| crystal | space group | system | functional | remark | result | observed |
|---|---|---|---|---|---|---|
| BeAu<sub>2</sub>GeO<sub>4</sub> | I-4 | - | LDA | - | electronic density of states near the Fermi level (within about 0.2 eV) 0.473 states/eV per atom | - |
| W7Ni | Im-3m | - | LDA | - | electronic density of states near the Fermi level (within about 0.2 eV) 0.670 states/eV per atom | - |
| TaCo<sub>2</sub>Ni | I-4m2 | +4.5% shear strain between [100] and [001] | rev-vdW-DF2 | - | electronic density of states near the Fermi level (within about 0.2 eV) 0.862 states/eV per atom; ⟨v<sub>F</sub>⟩ 2.227 10⁵ m/s; spin polarization near the Fermi level -48.04 %; largest single-site spin moment (m<sub>max</sub>) 0.906 Bohr magnetons | - |
| YAu2InAl | P4/nmm | - | LDA | doubtful | electronic density of states near the Fermi level (within about 0.2 eV) 0.460 states/eV per atom | - |
| Zr2Ti2Au | Cmmm | - | r2SCAN | - | electronic density of states near the Fermi level (within about 0.2 eV) 1.067 states/eV per atom; Voigt–Reuss–Hill shear modulus 44.21 GPa; modulus of elasticity (Hill average) 117.2 GPa; Poisson's ratio ν<sub>H</sub> in the Hill approximation 0.325; polycrystalline longitudinal sound velocity 4.597 km/s; aggregate shear-wave velocity V<sub>S</sub> 2.340 km/s | - |
| Mo<sub>2</sub>IrO<sub>6</sub> | P-3m1 | at 5 GPa | OFR2 | not the ground state | electronic density of states near the Fermi level (within about 0.2 eV) 0.230 states/eV per atom; spin polarization near the Fermi level -31.35 %; largest single-site spin moment (m<sub>max</sub>) 1.708 Bohr magnetons | - |
| LaCuO3 | R-3c | - | r2SCAN | - | electronic density of states near the Fermi level (within about 0.2 eV) 0.251 states/eV per atom | - |
| PtVMoS6 | Cm | at 2 GPa | rev-vdW-DF2 | - | electronic density of states near the Fermi level (within about 0.2 eV) 0.327 states/eV per atom | - |
| AgRu<sub>7</sub> | Fm-3m | - | N12 | doubtful | electronic density of states near the Fermi level (within about 0.2 eV) 1.317 states/eV per atom | - |
| SrPd3B | Imma | on the lattice of SrNi3B | PBEsol | - | electronic density of states near the Fermi level (within about 0.2 eV) 0.278 states/eV per atom | - |
| HgTaNi2 | P4/mmm | - | PBEsol | - | electronic density of states near the Fermi level (within about 0.2 eV) 0.474 states/eV per atom; ⟨v<sub>F</sub>⟩ 3.820 10⁵ m/s; Voigt–Reuss–Hill shear modulus 57.90 GPa; modulus of elasticity (Hill average) 155.5 GPa; c<sub>11</sub> 236.5 GPa; c<sub>12</sub> 168.8 GPa | - |
| Nb<sub>2</sub>Mn | I4/mmm | - | LDA (VWN) | - | electronic density of states near the Fermi level (within about 0.2 eV) 0.566 states/eV per atom; ⟨v<sub>F</sub>⟩ 5.412 10⁵ m/s | - |
| FePt<sub>6</sub>Ni | P4/mmm | +2% biaxial strain in the (001) plane | LDA | - | electronic density of states near the Fermi level (within about 0.2 eV) 1.205 states/eV per atom; spin polarization near the Fermi level -22.17 %; largest single-site spin moment (m<sub>max</sub>) 3.014 Bohr magnetons | - |
| KPrS<sub>2</sub> | R-3m | - | r2SCAN | doubtful: the cells may be in different spin or electronic states, so their differences needn't come from the stated change | electronic density of states near the Fermi level (within about 0.2 eV) 2.107 states/eV per atom; ⟨v<sub>F</sub>⟩ 0.436 10⁵ m/s | - |
| VAg<sub>3</sub> | P6<sub>3</sub>/mmc | - | LDA | - | electronic density of states near the Fermi level (within about 0.2 eV) 1.055 states/eV per atom; largest single-site spin moment (m<sub>max</sub>) 2.457 Bohr magnetons | - |
| Ba<sub>4</sub>RhP | C2/m | +0.8% biaxial strain in the (001) plane | r2SCAN | - | electronic density of states near the Fermi level (within about 0.2 eV) 0.608 states/eV per atom; E<sub>strained</sub> − E<sub>unstrained</sub> 0.184 meV per atom; mean in-plane stress σ<sub>∥</sub> (positive = tensile) 0.155 GPa | - |
| InTe (indium monotelluride) | Fm-3m | +2% uniaxial strain along [110], other dimensions held | LDA | - | electronic density of states near the Fermi level (within about 0.2 eV) 0.448 states/eV per atom; ⟨v<sub>F</sub>⟩ 10.34 10⁵ m/s; E<sub>strained</sub> − E<sub>unstrained</sub> 2.543 meV per atom; σ<sub>uniaxial</sub> (tensile > 0) 1.469 GPa | - |
| CuAl2-type dimolybdenum boride | - | +1% biaxial strain in the (001) plane, other dimensions held | r2SCAN | - | electronic density of states near the Fermi level (within about 0.2 eV) 0.671 states/eV per atom; E<sub>strained</sub> − E<sub>unstrained</sub> 5.178 meV per atom; mean in-plane stress σ<sub>∥</sub> (positive = tensile) 6.652 GPa | - |
| V8Cr | I4/mmm | - | MS1 | - | electronic density of states near the Fermi level (within about 0.2 eV) 1.587 states/eV per atom | - |
| Co2CuAl3 | P4/mmm | +1.5% biaxial strain in the (100) plane | AM05 | - | electronic density of states near the Fermi level (within about 0.2 eV) 0.428 states/eV per atom; E<sub>strained</sub> − E<sub>unstrained</sub> 4.577 meV per atom; mean in-plane stress σ<sub>∥</sub> (positive = tensile) 4.034 GPa | - |
| AlGa<sub>3</sub>AsSb<sub>3</sub> | P3m1 | - | AM05 | - | electronic density of states near the Fermi level (within about 0.2 eV) 0.035 states/eV per atom | - |
| alpha-hafnium | - | - | SCAN | - | electronic density of states near the Fermi level (within about 0.2 eV) 0.721 states/eV per atom; ⟨v<sub>F</sub>⟩ 4.000 10⁵ m/s | - |
| Hf<sub>3</sub>Ga<sub>2</sub> | P4/mbm | - | r2SCAN | - | electronic density of states near the Fermi level (within about 0.2 eV) 0.998 states/eV per atom; Voigt–Reuss–Hill shear modulus 77.57 GPa; modulus of elasticity (Hill average) 193.9 GPa; c<sub>11</sub> 237.6 GPa; c<sub>12</sub> 63.85 GPa; c<sub>13</sub> 102.1 GPa | - |
| Sc<sub>4</sub>As<sub>2</sub>SbSe | P2/m | +3.6% biaxial strain in the (001) plane | r2SCAN | - | electronic density of states near the Fermi level (within about 0.2 eV) 0.308 states/eV per atom; E<sub>strained</sub> − E<sub>unstrained</sub> 25.52 meV per atom; mean in-plane stress σ<sub>∥</sub> (positive = tensile) 5.093 GPa | - |
| Fe<sub>2</sub>CoPd | I4/mmm | - | PBEsol | - | electronic density of states near the Fermi level (within about 0.2 eV) 0.923 states/eV per atom; ⟨v<sub>F</sub>⟩ 3.275 10⁵ m/s; spin polarization near the Fermi level -62.37 %; largest single-site spin moment (m<sub>max</sub>) 2.675 Bohr magnetons; magnetocrystalline anisotropy per atom (positive favours an easy axis over an easy plane) 0.077 meV per atom; magnetocrystalline anisotropy constant K (K > 0 for an easy axis) 1.021 MJ/m³ | - |
| TaTiPtSe6 | Cm | at 1 GPa | r2SCAN+rVV10 | - | electronic density of states near the Fermi level (within about 0.2 eV) 0.511 states/eV per atom | - |
| Ru6CoNi3 | P4mm | - | PBEsol | - | electronic density of states near the Fermi level (within about 0.2 eV) 1.363 states/eV per atom; spin polarization near the Fermi level -5.27 %; largest single-site spin moment (m<sub>max</sub>) 0.776 Bohr magnetons | - |
| 1T-titanium diselenide | P-3m1 | - | rev-vdW-DF2 | - | electronic density of states near the Fermi level (within about 0.2 eV) 0.335 states/eV per atom; ⟨v<sub>F</sub>⟩ 3.756 10⁵ m/s; Voigt–Reuss–Hill shear modulus 27.09 GPa; modulus of elasticity (Hill average) 66.10 GPa; c<sub>11</sub> 112.7 GPa; c<sub>12</sub> 25.01 GPa | C11 120 GPa, C12 42 GPa |
| NpRu<sub>2</sub>Si<sub>2</sub> | I4/mmm | - | LDA | - | electronic density of states near the Fermi level (within about 0.2 eV) 2.324 states/eV per atom; spin polarization near the Fermi level 75.30 %; largest single-site spin moment (m<sub>max</sub>) 3.349 Bohr magnetons | ordered moment 1.5 μB (for Np) |
| CrB-type tantalum monoboride | - | - | WC | - | electronic density of states near the Fermi level (within about 0.2 eV) 0.211 states/eV per atom; ⟨v<sub>F</sub>⟩ 6.606 10⁵ m/s | - |
| Ti4AlPbC2 | P-6m2 | - | rVV10 | - | electronic density of states near the Fermi level (within about 0.2 eV) 0.371 states/eV per atom | - |
| Zr5In2Sn | I4/mmm | - | optB88-vdW | - | electronic density of states near the Fermi level (within about 0.2 eV) 0.885 states/eV per atom | - |